Computed values

Formula, Space group, lab value, Theory, Atomic volume [A^3/atom]
BaVO3Cl, Pnma, -, r2SCAN+rVV10, 16.7
BiInF8, "C2/m, no. 12", -, HSE06+D3, 18.2
Li2Ti2Ge2O9, "P-3c1, no. 165", -, r²SCAN, 9.9
Mg2Nb3N5, "C2/m, no. 12", -, r²SCAN, 10.3
Mg4HgV3P16O48, "P-1, no. 2", -, r2SCAN+U, 12.3
W8Sb16O47S, "P1, no. 1", -, r2SCANh, 14.5
AgCuO2, "R-3m, no. 166", volume = 12.39 Å³/atom (diffraction), r²SCAN, 11.7
antimony telluride, "P-3c1, no. 165", "Sb2Te3 (R-3m): volume = 31.97 Å³/atom (302 K, diffraction)", r2SCAN+rVV10, 34.2
Y5Ru3, "P4/ncc, no. 130", -, r²SCAN, 23.3
KBaGd2ONI4, "C2/m, no. 12", -, r2SCAN+rVV10, 32.3
sodium yttrium orthosilicate, "Pnma, no. 62", NaYSiO4 (Pna21): volume = 13.04 Å³/atom (diffraction), r²SCAN, 13.1
MgGa2SiN4, I-42m, -, r2SCAN+rVV10, 10.9